Calculated properties

crystal, symmetry, system, functional, remark, computed VBM–CBM gap [eV], experiment
Bi2O2S, Pnnm, "(001) surface, 9.5 Å film", HISS, -, 1.58, -
Ca2FeReO6, P21/c, "(010) surface, 5.5 Å film", HSE, -, 2.11, "bulk Ca2FeReO6 (monoclinic double perovskite, P21/c): band gap = 0.05 eV (approximate, below 150 K, photoelectron spectroscopy)"
monoclinic Li₂TeS₃, P2₁/c, "(0 0 1)-oriented surface, 3.8 Å thick", sX-LDA, -, 2.39, "bulk Li2TeS3 (P21/c): band gap = 1.95 eV (powder, diffuse reflectance)"
trigonal Zn₂Sc₂O₅, P3̄m1, "(101̄0)-oriented surface, 5.5 Å thick", HISS, -, 4.12, -
cubic CdO₂, Pa3̄, -, HSE, -, 3.07, -
monoclinic VNb₃O₈, Pm, -, HSE, -, 0.00, -
orthorhombic Si₄CGe₃, Pmm2, -, GGA-PBEsol, -, 0.00, -
TlHBr₂, -, "film, in (100) orientation,, about 7 Å thick, orientation given in the ordered crystal's axes, with iodine in place of the outermost bromine", GGA-PBEsol, -, 2.53, -
tetragonal Rh₂LaB₂N, I4/mmm, "(1 0 0)-oriented surface, 9.7 Å thick", GGA-PBEsol, -, 0.00, -
monoclinic HgCa₂Br₆, C2/m, "2D sheet, N = 2 layers", HSE06+D3(BJ), -, 3.28, -
monoclinic AuAsTe, C2/m, "(0 0 1)-oriented surface, 11.8 Å thick", HSE, -, 0.00, -
Zn5SeTe4, I-4m2, "(100) surface, 8.5 Å film", HSE, -, 2.49, -
tetragonal Bi₄CuAu₅, I4, "(1 1 0)-oriented surface, 18.2 Å thick", HSE, -, 0.00, -
monoclinic Nb₂Ti₄CN₅, C2/m, "(1 0 0)-oriented surface, 13.6 Å thick", r2SCAN+D3(BJ), -, 0.00, -
monoclinic SnNbTeS₂Se, Cm, -, HSE06+D3(BJ), -, 0.00, -
monoclinic YLuO₄, Cm, "(0 1 0)-oriented surface, 9.1 Å thick", HSE, -, 3.76, -
tetragonal La₂MgSiO₆, I4/m, "(1 0 0)-oriented surface, 8.0 Å thick", GGA-PBEsol, -, 3.65, -
tetragonal Ru₂YbSi₂, I4/mmm, -, BEEF-vdW, 4f levels left out, 0.00, -
Mg2Ag3In, P-3m1, "(10-10) surface, 4.1 Å film", HSE, -, 0.00, -
trigonal Ti₆NO₂, P3̄1m, "(112̄0)-oriented surface, 7.7 Å thick", MGGAC, -, 0.00, -
tetragonal Rh₂W, I4₁/amd, "(1 0 1)-oriented surface, 7.6 Å thick", HSE, -, 0.00, -
MgSiO3 post-perovskite, Cmcm, "(110) surface, 5.2 Å film", HISS, -, 6.44, "bulk MgSiO3 (enstatite, Pbca): band gap = 8.8 eV (300 K, normal-incidence specular reflectance)"
TiMnS4, P2/m, "sheet, 1 layer", rVV10, -, 0.00, -
hexagonal Pd₆Ca₂As₃, P6̄2m, "(101̄0)-oriented surface, 18.9 Å thick", HSE, -, 0.00, -
tetragonal Ta₂ZrSi₂, P4/mbm, "(1 0 0)-oriented surface, 10.3 Å thick", GGA-PBEsol, -, 0.00, -
cubic PbSe₂, Pa3̄, "(1 1 0)-oriented surface, 7.6 Å thick", TM, -, 0.00, -
Y5HfN6, C2/m, "(010) surface, 15.2 Å film", r²SCAN, -, 0.00, -
orthorhombic Sn₂OFBr, Cmme, -, HSE, -, 2.45, -
hexagonal Pt₆FeV₂, P6̄2m, "(101̄0)-oriented surface, 12.7 Å thick", r2SCAN+rVV10, not the ground state, 0.00, -
rhombohedral Al₃Ga₂As₂Sb₃, R3m, "(112̄0)-oriented surface, 6.3 Å thick", r²SCAN, -, 0.40, -
cubic Cd₅Mg₃Si₄, P4̄3m, -, WC, -, 0.00, -
Sr2ZnWO6, I4/m, -, HSE, -, 4.71, -